Simulation summary

When Mg4Sb2O (space group I4/mmm) is calculated with SevenNet-l3i5 (machine-learned potential), the C44 is 18.19 GPa, the Poisson's ratio (Voigt–Reuss–Hill average) is 0.348, the longitudinal sound velocity v_l (polycrystalline) is 4.686 km s⁻¹, the transverse wave speed c_T in a polycrystalline solid is 2.262 km s⁻¹ and the Debye temperature Θ_D from the average sound velocity is 281.4 K.
When B2 AuGd is calculated with SevenNet-0 (machine-learned potential), the enthalpy of formation is -0.8 eV/atom.
When silver chromium disulfide (space group R3m) ((0001)-plane biaxial strain: +1%) is calculated with DFT (PBEsol) (remark: without LO-TO splitting), the top zone-centre optical mode is 376 1/cm.
We ran DFT (PBEsol) on Co2GaAl (space group P4/mmm) (+3% uniaxial strain along [110]) (remark: without LO-TO splitting) and found that its top zone-centre optical mode is 364 1/cm.
We ran DFT (PBEsol) on WMo5 (space group P4/mmm) (-1.6% uniaxial strain along [001]) and found that its density of electronic states g(E) within roughly 0.2 eV on either side of the Fermi level is 0.564 states/eV per atom, its energy relative to the unstrained structure is 5.275 meV per atom and its longitudinal stress in uniaxial tension (+) or compression (−) is -6.882 GPa.
We ran r2SCAN meta-GGA on MgS2 (space group P63/mmc) and found that its atomic volume is 20 Å3/atom.
When ordered Zr0.75Ti0.25O2 (space group Pm-3m) is calculated with MACE-MPA-0 (machine-learned potential), the atomic volume is 11 Å3/atom.
We ran DFT (PBE) on Hf5Zr2N7 (space group C2/m) (at 6 GPa) and found that its density of electronic states g(E) within roughly 0.4 eV on either side of the Fermi level is 0.300 states/eV per atom.
We ran HSE06@PBE on Ga2B2N3P (space group Pmm2) (pressure: 2 GPa) and found that its calculated minimum direct band gap is 2.856 eV.
When CuPt-ordered Ga0.5Al0.5As (pressure: 0.5 GPa) is calculated with DFT-LDA, the atomic volume is 22 Å3/atom.
We ran DFT (PBE) on FePd4 (space group R-3m) (at the lattice parameters of FeCu4) and found that its net magnetization is 0.7 μB/atom.
When TiMoC2 (space group R-3m) (uniaxial strain ∥ [0001]: +1.2%) is calculated with r2SCAN meta-GGA, the atomic volume is 10 Å3/atom.
When NbTiSi4 (space group F222) is calculated with DFT (PBE), the enthalpy of formation is -0.6 eV/atom.
When ordered InTe0.5Se0.25S0.25 (space group P3m1) is calculated with PET-MAD-S 1.6+D3(BJ) (machine-learned potential), the enthalpy of formation is -0.6 eV/atom.
We ran DFT-LDA on hexagonal tungsten mononitride (space group P-6m2) (uniaxial strain ∥ [1-100]: +3.6%) and found that its atomic volume is 10 Å3/atom. When unstrained WN (P-6m2) is measured, the volume is 10.23 Å³/atom (diffraction).
When a two-dimensional crystal of nickelous oxide (uniaxial strain of +2.4% in the sheet plane, transverse to the shortest primitive vector, no Poisson relaxation) is calculated with WC, the calculated VBM–CBM gap is 0.0 eV.
We ran DFT (PBEsol) on ordered CdS0.5Se0.5 (space group P3m1) ((0001)-plane biaxial strain: -3%) (remark: without LO-TO splitting) and found that its top zone-centre optical mode is 277 1/cm.
We ran HSE06 hybrid DFT on a sheet of ZrSnS2Se2 and found that its calculated minimum direct band gap is 1.118 eV.
When ordered Sn0.2Si0.8C (space group R3m) ((0001)-plane biaxial strain: +3%) is calculated with DFT-LDA, the atomic volume is 12 Å3/atom.
When PbHfO3 (space group Pbam) (+1% uniaxial strain along [010], other dimensions held) is calculated with CHGNet 0.3.0 (machine-learned potential), the energy relative to the unstrained structure is 0.936 meV per atom and the longitudinal stress in uniaxial tension (+) or compression (−) is 2.124 GPa.
We ran DFT (PBEsol) on NaBr2F (space group P4/mmm) and found that its atomic volume is 23 Å3/atom.
We ran DFT (PBE) on CdTaO3 (space group Pm-3m) and found that its atomic volume is 13 Å3/atom.
When trimagnesium diantimonide (space group Pn-3m) is calculated with r2SCAN meta-GGA, the atomic volume is 29 Å3/atom. Experiment gives Mg3Sb2 (P-3m1) a volume of 26.18 Å³/atom (diffraction).
We ran DFT (PBEsol) on Sr2RuSnO6 (space group I4/m) (uniaxial strain ∥ [001]: -1.6%) and found that its a-axis length is 5.616 angstrom, its c is 7.987 angstrom, its mass density is 6.474 g/cm3, its nearest-neighbor distance averaged over all atoms is 2.099 angstrom, its smallest first-neighbour distance of tin is 2.041 angstrom and its distance from Sn to its farthest first-shell neighbor is 2.055 angstrom.